First-principles data

When SiGe (I-4m2) is calculated with LDA, the formation energy is 0.3 eV/atom.

When LaPb3 (Pm-3m) is calculated with LDA (remark: doubtful: it includes the strain energy of another functional's geometry), the formation energy is -0.5 eV/atom. Experimentally, it has a formation enthalpy of -229 kJ/mol (give or take 0.022, at 300 K, by direct isoperibol calorimetry).

We ran PBE+D3(BJ) on GaSe (F-43m) and found that its formation energy is -0.2 eV/atom. In the lab, GaSe (P-6m2) shows a formation enthalpy of -159 kJ/mol (298 K).

We ran r²SCAN+rVV10+SOC on LaSc2N3 (P-3m1) and found that its formation energy is -1.9 eV/atom.

We ran PBEsol on In3Ga2AlSb6 (C222) and found that its formation energy is -0.1 eV/atom.

When ordered Sn0.25Ge0.25Si0.5O2 (Pm) is calculated with SevenNet-0 (machine-learned potential), the formation energy is -2.1 eV/atom.

When ZnSnAs2 (R3m) is calculated with PBE+D3(BJ), the formation energy is -0.1 eV/atom. Measurements on ZnSnAs2 (I-42d) find a formation enthalpy of -58.6 kJ/mol.

We ran SCAN on Ta2VN3 (P-6) (remark: doubtful: it includes the strain energy of another functional's geometry) and found that its formation energy is -1.2 eV/atom.

When InB2P3 (P3m1) is calculated with r2SCAN (remark: doubtful: it includes the strain energy of another functional's geometry), the formation energy is -0.1 eV/atom.

When ordered NbAs0.75P0.25 (P1) (P1 order with 50% unlike pairs) is calculated with SevenNet-0 (machine-learned potential), the formation energy is -0.7 eV/atom.

When In2GaAsSb2 (C2) (C2 order with 56% unlike pairs) is calculated with TPSS (remark: doubtful: it includes the strain energy of another functional's geometry), the formation energy is 0.0 eV/atom.

We ran PBE on Sr2RuTaO6 (P4/mmm) and found that its formation energy is -2.5 eV/atom.

We ran MACE-MPA-0 (machine-learned potential) on EuPtAlGa2 (Imm2) and found that its formation energy is -0.8 eV/atom.

We ran PBEsol on IrCoNiSi6 (P3m1) and found that its formation energy is -0.5 eV/atom.

We ran PBE on GeSc2SeTe3 (Imm2) and found that its formation energy is -0.9 eV/atom.

We ran PBE on ordered Hf0.5Zr0.5 (P-3m1) and found that its formation energy is 0.0 eV/atom.

We ran PBE on NbRuO4 (Cmmm) (remark: doubtful: it includes the strain energy of another functional's geometry) and found that its formation energy is -1.8 eV/atom.

When ordered CuSn0.5Si0.25Ge0.25O3 (R3) is calculated with MACE-MPA-0 (machine-learned potential), the formation energy is -1.4 eV/atom.

When Pb2SnTi3O9 (P-3m1) is calculated with PBEsol, the formation energy is -2.3 eV/atom.

We ran LDA on a 2D sheet of Sn3WS4Se4 and found that its formation energy is -0.2 eV/atom.

We ran r2SCAN on Ge2SiN4 (Pm) and found that its formation energy is -0.5 eV/atom.

When HfTa2C3 (P2/m) is calculated with PET-OMAD-S (machine-learned potential), the formation energy is -0.8 eV/atom.

We ran PBEsol on YSc2Al2N5 (R-3m) and found that its formation energy is -1.6 eV/atom.

When TaP (P-6m2) is calculated with SCAN, the formation energy is -1.0 eV/atom.

We ran PET-OMat-S (machine-learned potential) on CdSb (P4/mmm) and found that its formation energy is 0.1 eV/atom. Measurements on CdSb (Pbca) find a formation enthalpy of -14.4 kJ/mol (298 K).

When CaMnSn (P4/nmm) is calculated with PBEsol (remark: not the ground state), the formation energy is -0.2 eV/atom.

We ran LDA on YSc2InAs4 (I4/mmm) (remark: doubtful: it includes the strain energy of another functional's geometry) and found that its formation energy is -1.0 eV/atom.

When Co3Ni4Cu (P3m1) is calculated with PBEsol, the formation energy is 0.0 eV/atom.

When LiCu2NiF7 (C2/c) is calculated with PBE+U, the formation energy is -2.1 eV/atom.

When GeZr2NbO8 (P-4m2) is calculated with PBE, the formation energy is -2.6 eV/atom.

When LiLaTe2O8 (I-4) is calculated with PBE (remark: doubtful: it includes the strain energy of another functional's geometry), the formation energy is -1.6 eV/atom.

We ran PBE on a 2D sheet of ordered Sn0.5Ge0.5Sb2Te4 and found that its formation energy is -0.1 eV/atom.